Computed values

Compound & Symmetry & Case & Method & Volume [Å³/atom] & experiment \\
\hline
CoMoN2 & P63/mmc & - & r²SCAN & 9.6 & - \\
Cs$_{2}$Hg$_{3}$Ti$_{2}$S$_{8}$ & No. 2 & - & GGA-PBEsol & 27.4 & - \\
Pb$_{2}$CdS$_{3}$ & No. 71 & - & SevenNet-l3i5 (machine-learned potential) & 24.9 & - \\
ordered Ge$_{0.5}$Sn$_{0.5}$PbC & No. 119 & - & AM05 & 22.0 & - \\
BaCO$_{3}$ & No. 160 & (0001) biaxial strain, ε = -1% & WC & 14.7 & unstrained BaCO3 (Pnma): volume 15.19 Å³/atom (diffraction) \\
ordered In$_{0.25}$Al$_{0.75}$P$_{0.75}$As$_{0.25}$ & No. 156 & - & HSE & 22.3 & - \\
YHg$_{2}$ & No. 191 & - & PET-OMat-S (machine-learned potential) & 24.6 & volume 23.23 Å³/atom (diffraction) \\
RuCo2NiSi8 & P4/mmm & +3% biaxial strain in the (001) plane & r²SCAN & 13.4 & - \\
LaZnAl & Imm2 & -2% biaxial strain in the (001) plane & HSE & 22.8 & - \\
Ca$_{2}$CuSi & No. 38 & - & OFR2 & 23.6 & - \\
Pt10GaSn & P-1 & - & r²SCAN & 15.5 & - \\
Ti3Ta & Cmcm & - & HSE & 17.4 & - \\
ordered ZrGe$_{0.5}$Si$_{0.5}$O$_{4}$ & No. 12 & - & r2SCAN+rVV10 & 10.6 & - \\
BaNb2O6 & C2/m & - & optB88-vdW & 15.8 & BaNb2O6 (P21/c): volume 13.86 Å³/atom (diffraction) \\
ordered PbSe$_{0.5}$Te$_{0.5}$ & No. 166 & - & PET-OMAD-S (machine-learned potential) & 30.9 & - \\
Zn$_{2}$PbO$_{4}$ & No. 227 & - & HSE12 & 12.0 & - \\